DFT results

PBEsol+DMFT predicts that cubic ZrRuFeSn (F4̄3m) has a calculated band gap of 0.00 eV.
Measurements on Be3N2 (Ia-3) find a band gap of 3.8 eV (film, ellipsometry). HSE06 hybrid DFT predicts that hexagonal beryllium nitride has a calculated band gap of 4.65 eV.
AK13 predicts that cubic NaAgTe (F4̄3m) has a hole effective mass (harmonic mean over directions) of 0.438 m_e.
r2SCAN+rVV10 predicts that monoclinic SnMo₂S₅Se (Cm) (biaxial ε∥ = -1%, (001) plane) (remark: without LO-TO splitting) has a highest phonon wavenumber at q = 0 (without LO–TO splitting) of 457 1/cm.